Computed values

We ran DFT-LDA on Ga2InPAs2 (space group No. 8) and found that its mean atomic volume is 23 Å³/atom. In experiments on Ge2N2O (Cmc21), the volume is 13.68 Å³/atom (diffraction). We ran DFT (PBE) on Ge2N2O (space group No. 36) and found that its mean atomic volume is 14 Å³/atom. When ordered Cd0.75Zn0.25Se (space group No. 215) is calculated with DFT (PBE), the mean atomic volume is 28 Å³/atom. In experiments on TaLiO3 (R3c), the volume is 10.56 Å³/atom (diffraction). When ilmenite-type TaLiO3 (space group No. 148) is calculated with DFT (PBEsol), the mean atomic volume is 11 Å³/atom. When Al4As3F3 (space group No. 8) is calculated with DFT (PBE), the mean atomic volume is 19 Å³/atom. We ran revPBE+D3(BJ) on ordered Al0.5Ga0.5F3 (space group No. 148) and found that its mean atomic volume is 12 Å³/atom. When MoTiN2 (space group No. 187) is calculated with PET-OMAD-S (machine-learned potential), the mean atomic volume is 10 Å³/atom. When Zn5CdS6 (space group P31m) is calculated with SevenNet-0 (machine-learned potential), the mean atomic volume is 21 Å³/atom. Measurements on HfNBr (Pmmn) find a volume of 21.12 Å³/atom (diffraction). When α-HfNBr is calculated with PET-OMAD-S+D3(BJ) (machine-learned potential), the mean atomic volume is 20 Å³/atom. Experimentally, CdSe (P63mc) has a volume of 28.05 Å³/atom (diffraction). We ran PET-OMAD-S (machine-learned potential) on CdSe (space group No. 225) and found that its mean atomic volume is 22 Å³/atom. We ran DFT (PBEsol) on InCuF4 (space group No. 12) and found that its mean atomic volume is 14 Å³/atom. We ran DFT (PBE) on pyrochlore La2Hf2O7 (space group Fd-3m) and found that its mean atomic volume is 14 Å³/atom. When Hg3Se2Te (space group No. 44) is calculated with Stillinger-Weber (force field), the mean atomic volume is 30 Å³/atom. When SnZnTi2 (space group No. 47) is calculated with PET-OMAD-S (machine-learned potential), the mean atomic volume is 17 Å³/atom. In the lab, SiC (P63mc) shows a volume of 10.34 Å³/atom (diffraction). When 2H-SiC (space group P63mc) is calculated with MACE-MPA-0 (machine-learned potential), the mean atomic volume is 11 Å³/atom. When ordered Mg0.5Cd0.5Cl2 (space group No. 12) is calculated with PBE+D3(BJ), the mean atomic volume is 23 Å³/atom. We ran DFT (PBEsol) on Pt2BiP3 (space group P21) and found that its mean atomic volume is 18 Å³/atom. We ran DFT (PBEsol) on K4IrO4 (space group I4/m) and found that its mean atomic volume is 18 Å³/atom. We ran DFT (PBE) on MnVP (space group No. 129) and found that its mean atomic volume is 12 Å³/atom. We ran DFT (r2SCAN) on ordered Si0.375Ge0.625 (space group No. 215) and found that its mean atomic volume is 22 Å³/atom. When Sn3Cu2Au (space group No. 12) is calculated with DFT-LDA, the mean atomic volume is 19 Å³/atom. Measurements on CoSi2 (Fm-3m) find a volume of 12.87 Å³/atom (diffraction). We ran PET-OMat-S (machine-learned potential) on CaF2-type CoSi2 and found that its mean atomic volume is 13 Å³/atom. When CuSn4 (space group Ccce) is calculated with PET-OMat-S (machine-learned potential), the mean atomic volume is 25 Å³/atom. Experimentally, InS (Pnnm) has a volume of 23.29 Å³/atom (diffraction). We ran PET-MAD-S 1.6+D3(BJ) (machine-learned potential) on InS (space group No. 187) and found that its mean atomic volume is 26 Å³/atom.